Computed values

LDA run on Y2TeSeF2 (C2/m, No. 12), under biaxial strain of +0.5% in the (010) plane finished: volume = 21.5 Å³ per atom
r2SCAN run on TiWAl (I4mm, No. 107) finished: volume = 15.8 Å³ per atom
PBEsol run on Be2CdZn2Te5 (R3m, No. 160) finished: volume = 26.7 Å³ per atom
HSE06 run on ZnPtAs (F-43m, No. 216) finished: volume = 17.7 Å³ per atom
HISS run on Hg2Cu3 (C2/m, No. 12) finished: volume = 15.6 Å³ per atom
r2SCAN run on molybdenum triselenide (MoSe3) (P6322, No. 182) (remark: doubtful: the cell's symmetry or starting geometry may have kept it from a lower structure) finished: volume = 23.3 Å³ per atom
HSE06 run on niobium arsenide (NbAs) (I41md, No. 109), under biaxial strain of -1.2% in the (100) plane finished: volume = 17.0 Å³ per atom [measured: unstrained NbAs (I41md): volume 17.39 Å³/atom (diffraction)]
rVV10 run on Al4Te3SeAt4 (P1, No. 1) finished: volume = 36.7 Å³ per atom
r2SCAN+rVV10 run on YCo2GeAs (Fmm2) finished: volume = 15.5 Å³ per atom
r2SCAN run on SrCuLaSe3 (P21/m, No. 11) finished: volume = 27.6 Å³ per atom
HSE06 run on Na3Sr3AsSb2 (P-62m, No. 189) finished: volume = 30.5 Å³ per atom
PBEsol run on VMoIr6 (Fm-3m, No. 225) finished: volume = 14.0 Å³ per atom
SCAN+rVV10 run on GdScO2 (R-3m, No. 166) finished: volume = 17.1 Å³ per atom
MS-B86bl run on Zr2ZnAl (Pmmm, No. 47) finished: volume = 18.9 Å³ per atom
r2SCAN run on Cs2Sn2Br3Cl2I (Amm2) finished: volume = 39.7 Å³ per atom
MACE-MPA-0 (machine-learned potential) run on Ga3AlNSb3 (Cm, No. 8) finished: volume = 24.5 Å³ per atom